Computed values

Within r2SCAN, NaCuSn4Te5 (I-4) is found to have a cell volume per atom of 30.5 Å³ per atom.

NbTaS<sub>2</sub>Cl<sub>2</sub> (#6) was studied in vdW-DF-cx, where its cell volume per atom equals 19.0 Å³ per atom.

Na<sub>11</sub>LiP<sub>4</sub>O<sub>16</sub> (#114) was studied in r2SCAN, where its cell volume per atom equals 11.9 Å³ per atom.

Within r2SCAN+rVV10, Bi2Mg2Te5 (P-3m1) is found to have a cell volume per atom of 31.1 Å³ per atom.

Zr<sub>2</sub>PdSe<sub>2</sub>S<sub>4</sub> (#12) was studied in r2SCAN+rVV10, where its cell volume per atom equals 21.7 Å³ per atom.

Ni<sub>2</sub>CaSi<sub>2</sub> (#139) was studied in r2SCAN, where its cell volume per atom equals 15.1 Å³ per atom.

Within r2SCAN, MnVGe (#216) is found to have a cell volume per atom of 16.2 Å³ per atom.

Sn<sub>2</sub>CrTlS<sub>6</sub> (#162) was studied in r2SCAN+rVV10, where its cell volume per atom equals 26.6 Å³ per atom.

Within PBE, NiW<sub>2</sub>Ti<sub>3</sub>Si<sub>3</sub> (#38) is found to have a cell volume per atom of 14.6 Å³ per atom.

Within r2SCAN+rVV10, PtSi<sub>3</sub>P<sub>2</sub> (#1) is found to have a cell volume per atom of 17.0 Å³ per atom.

Within r2SCAN+rVV10, AlNaSiO<sub>4</sub> (#1) is found to have a cell volume per atom of 13.7 Å³ per atom. When AlNaSiO4 (P32) is measured, the volume is 13.44 Å³/atom (300 K, diffraction).

Within r2SCAN+rVV10, ScC2O3 (C2/m) is found to have a cell volume per atom of 11.7 Å³ per atom.

Within r2SCAN, Ca2ZnSi2O7 (P-421m) is found to have a cell volume per atom of 12.7 Å³ per atom. In the lab, it shows a volume of 12.80 Å³/atom (diffraction).

Within r2SCAN, TiBeK<sub>2</sub>O<sub>4</sub> (#4) is found to have a cell volume per atom of 14.0 Å³ per atom.

Within r2SCAN, TaCsTeO<sub>6</sub> (#149) is found to have a cell volume per atom of 18.3 Å³ per atom.

Within r2SCAN+D4, NBrCl<sub>2</sub> (#25) is found to have a cell volume per atom of 34.4 Å³ per atom.

Within optB86b-vdW, Ag<sub>2</sub>Li (#164) is found to have a cell volume per atom of 16.4 Å³ per atom.

Within r2SCAN, Na2Sr(CO3)2 (P1) is found to have a cell volume per atom of 12.0 Å³ per atom.

ZrPbS<sub>3</sub> (#62) was studied in PBEsol, where its cell volume per atom equals 22.7 Å³ per atom. When it is measured, the volume is 23.63 Å³/atom (diffraction).

Hg<sub>2</sub>Sr<sub>2</sub>I (#194) was studied in PBEsol, where its cell volume per atom equals 34.7 Å³ per atom.

H<sub>2</sub>O (#29) was studied in r2SCAN+rVV10, where its cell volume per atom equals 6.1 Å³ per atom. When H2O (R-3) is measured, the volume is 8.32 Å³/atom (diffraction).

Within r2SCAN, ZnHf<sub>3</sub>B<sub>4</sub> (#187) is found to have a cell volume per atom of 12.3 Å³ per atom.

IrNiCa<sub>2</sub>N<sub>2</sub> (#47) was studied in r2SCAN, where its cell volume per atom equals 15.6 Å³ per atom.

Within rev-vdW-DF2, PtI<sub>4</sub> (#65) is found to have a cell volume per atom of 33.3 Å³ per atom. When PtI4 (Pbca) is measured, the volume is 34.80 Å³/atom (diffraction).

Within r2SCAN+D4, Ga<sub>2</sub>Bi<sub>2</sub>Se<sub>5</sub> (#164) is found to have a cell volume per atom of 27.4 Å³ per atom.

Within r2SCAN+rVV10, Au<sub>2</sub>YbKSb<sub>2</sub> (#164) is found to have a cell volume per atom of 27.7 Å³ per atom.

Ti2N2Se (Immm) was studied in r2SCAN+rVV10, where its cell volume per atom equals 14.6 Å³ per atom.

WCs<sub>2</sub>O<sub>4</sub> (#62) was studied in r2SCAN, where its cell volume per atom equals 23.5 Å³ per atom.

YCl3 (P63/mcm) was studied in r2SCAN+rVV10, where its cell volume per atom equals 30.2 Å³ per atom. When YCl3 (C2/m) is measured, the volume is 31.05 Å³/atom (diffraction).

TiZnRb<sub>2</sub>O<sub>4</sub> (#4) was studied in r2SCAN, where its cell volume per atom equals 17.1 Å³ per atom.

Within r2SCAN+rVV10, Sn<sub>2</sub>BO<sub>3</sub>Br (#150) is found to have a cell volume per atom of 19.0 Å³ per atom.

2H-NbLiSe<sub>2</sub> was studied in r2SCAN, where its cell volume per atom equals 18.2 Å³ per atom.